Calculated properties

* PtPdCo4 [F-43m]: r²SCAN atomic volume 12 Å³ per atom
* CrFe4Cu [F-43m]: HSEsol calculated energy gap 0.0 eV
* RuPt [Pm-3m]: PBEsol atomic volume 15 Å³ per atom
* Ta2RhCu [P4/mmm]: PBEsol ρ(300 K) 29 μΩ cm
* delafossite AgAlO₂ [R3̄m]: r2SCAN+D3(BJ) atomic volume 11 Å³ per atom [experiment: AgAlO2 (P63/mmc): volume = 11.09 Å³/atom (diffraction)]
* Co₉Ni₂Ir [P6̄2m]: MACE-MPA-0 (machine-learned potential) S-wave velocity of the polycrystalline material 3.066 km s⁻¹, Debye temperature from elastic constants 455.2 K
* LiYCl₄ [C2/m], -1% uniaxial strain along [010]: PET-OMat-S+D3(BJ) (machine-learned potential) strain-induced change in total energy 0.377 meV/atom, σ_uniaxial (tensile > 0) -0.492 GPa
* CdZn₃Se₂Te₂ [R3m], +2.25% uniaxial strain along [11-20], other dimensions held: HSE06 wavenumber of the lowest-lying optical phonon at the Brillouin zone centre (negative if imaginary) 31.28 cm⁻¹
* TiCu₂Ga [P4/mmm]: HSEsol (remark: doubtful: it relaxed to a cell whose proportions differ from the given one's by over 8%) wavenumber of the lowest-lying optical phonon at the Brillouin zone centre (negative if imaginary) 116.6 cm⁻¹
* ScSb₃Se₂Te₄ [R3m]: r2SCAN+rVV10 a 4.152 Å, c-axis length 60.41 Å, density 5.957 g/cm³, average distance from each atom to its closest neighbor 2.932 Å
* GdIr₂Ga₂ [I4/mmm]: PBEsol atomic volume 18 Å³ per atom
* Ag₂CuAsSe₄ [I4̄]: r2SCAN+D3(BJ) ΔH_f -0.1 eV atom⁻¹
* La₂Co₂PbSi [P4mm]: LDA density of states N(E) averaged over approximately E_F ± 0.2 eV 0.992 states/eV per atom, near-E_F spin polarization -7.85 %, maximum local spin moment 0.733 μ_B
* double perovskite Ba₂LuBiO₆: HSE06 calculated energy gap 3.4 eV
* SrAu₂Al₂ [I4/mmm]: TPSS ΔH_f -0.6 eV atom⁻¹
* Mg3Mn3Se4Te2 [P3m1], +3% biaxial strain in the (0001) plane: r²SCAN (remark: not the ground state) atomic volume 29 Å³ per atom